Formula; Space group; System; Functional; Result; expt.
WNi5Al4; P4/mmm; -; r2SCAN+SOC; density of states within about 0.2 eV of the Fermi energy 0.588 states/eV per atom; -
orthorhombic ScCoBC; Pmm2, No. 25; -; AM05; density of states within about 0.4 eV of the Fermi energy 0.576 states/eV per atom; -
hexagonal SrAuBi; P6_3/mmc, No. 194; -; r²SCAN; cell volume per atom 30.0 Å^3/atom; volume 28.80 Å³/atom (diffraction)
orthorhombic FeCoNi6; Cmcm, No. 63; +1% biaxial strain in (010), no Poisson relaxation; GGA-PBEsol; net magnetization 1.05 Bohr magnetons per atom; -